Computed values

Calculations on Ti₂RbN₃ [P3̄m1] (gap: HSE06, wavelength: 589, thickness: 500) with r2SCAN with independent particles and HSE06's gap, at 589 nm yield a refractive index n at 589 nm (below the direct band gap) of 3.40 and a birefringence Δn at 589 nm for a photon energy below the direct gap of 0.862. With hybrid DFT (HSE06), we obtain for ordered Ga₀.₅Al₀.₅N [Pmm2] a computed bandgap energy of 3.88 eV. With r2SCAN+D4, we obtain for δ-GaSe [P63mc] a magnetization M of 0.00 μ_B/atom. With DFT (r2SCAN), we obtain for BaMnGe [P4/nmm] a cell volume per atom of 26.9 A^3/atom. When BaMnGe (P4/nmm) is measured, the volume is 26.73 Å³/atom (diffraction). With DFT (r2SCAN), we obtain for Ac2MgZrO6 [P21/c] a total (electronic + ionic) dielectric constant of 27.8. Calculations on LaTlS₂ [R3̄m] with DD-RSH-CAM with spin-orbit coupling yield a computed DD-RSH-CAM direct–fundamental gap difference E_g,dir − E_g of 0.46 eV. Calculations on AcLa₃Te₂ [I4mm] with linear response in PBEsol yield an EPC constant λ of 0.75. With DFT (r2SCAN), we obtain for Ba2YCu3O7 [Pmmm] a signed spin polarisation of the current (majority +, minority −) of 0.0 %, a minimum plasma frequency over all directions of 0.48 eV, a largest principal plasma frequency of 3.39 eV, a ρλ product of 37.3 10⁻¹⁶ Ω m², a resistivity times electron mean free path along the axis where the product is smallest of 17.5 10⁻¹⁶ Ω m² and a (ρλ)_max (worst axis) of 652.6 10⁻¹⁶ Ω m². Calculations on defect chalcopyrite Al₂HgSe₄ with r2SCAN+rVV10 yield a magnetization M of 0.00 μ_B/atom. With r2SCAN+D4, we obtain for WZnO₂Cl₄ [Cm] an electron effective mass m* of 2.67 m_0. Calculations on 2H-WTe2 [P63/mmc] with r2SCAN+D4 yield an electron effective mass m* of 0.48 m_0. Calculations on ZnIn2Se2S2 [C2] with hybrid DFT (HSE06) yield a computed bandgap energy of 2.01 eV.